In the lab, BN (hexagonal (layered), P63/mmc) shows a smallest direct gap of 6.42 eV (film, 300 K, photocurrent excitation spectroscopy).
Task: estimate the DD-RSH-CAM result for h-boron nitride (P = 4 GPa).
Answer: theoretical minimum direct band gap 6.779 eV

Task: estimate the r²SCAN result for Cd4SSe2Te (I-42m) (remark: doubtful).
Answer: lattice thermal conductivity κ<sub>L</sub> along c at 300 K 5.142 W/(m·K)

Q: What does HISS+SOC give for In<sub>5</sub>PAsSb<sub>3</sub> (Imm2, no. 44) (P = 1 GPa)?
A: The theoretical minimum direct band gap is 0.568 eV.

Q: What does HSE06 give for RuPtO<sub>4</sub> (Cmmm, no. 65) (-1.2% (001) biaxial strain) (remark: doubtful: the run may have ended in a false, metastable or unconverged electronic or spin state; without LO-TO splitting)?
A: The highest Γ-point phonon frequency is 803 cm-1.